| crystal | space group | case | lab value | theory | calculated bandgap [eV] |
|---|---|---|---|---|---|
| F2Fe2O4Sr3 | I4/mmm | - | - | PBEsol+DMFT | 1.57 |
| GeS2 | P42/nmc | at 4 GPa | GeS2 (amorphous) at ambient pressure: optical gap 3.07 eV (298 K, Tauc gap) | DFT-r2SCAN | 1.75 |
| CdTe | - | [001]–[110] shear strain: +3% | unstrained CdTe (zincblende, F-43m): band gap 1.43 eV (298 K) | DFT-HSE06 | 1.42 |
| Fr2PdF6 | Fm-3m | - | - | DFT-r2SCAN | 2.65 |
| CsCl-type LaSb | Pm-3m | - | LaSb (NaCl type, Fm-3m): band gap 0 eV (a metal, no gap) | HSEsol | 0.00 |
| CrN4Ta4W3 | I4mm | +3% equibiaxial strain in (001), other strain components zero | - | PBEsol+DMFT | 0.00 |
| Mn2CoSn | F-43m | - | - | GW (G₀W₀@PBEsol) | 0.00 |
| AlFe2GaRh2Ti2 | P-4m2 | - | - | r²SCAN+rVV10 | 0.22 |
| CaAg2Ge2 | I4/mmm | +4.5% biaxial strain in the (001) plane, other dimensions held | - | TM | 0.00 |
| NiPt | P2/m | uniaxial strain ∥ [001]: +1% | unstrained Pt0.5Ni0.5 (alloy, disordered fcc, Fm-3m): band gap 0 eV (a metal, no gap) | DFT-PBEsol | 0.00 |
| O2Te | C2/c | - | O2Te (P43212): band gap 3.69 eV (powder, 295 K, diffuse reflectance) | DFT (LDA) | 2.55 |
| LuSF | R-3m | +1.12% shear strain between [0001] and [11-20] | - | DFT-r2SCAN | 2.71 |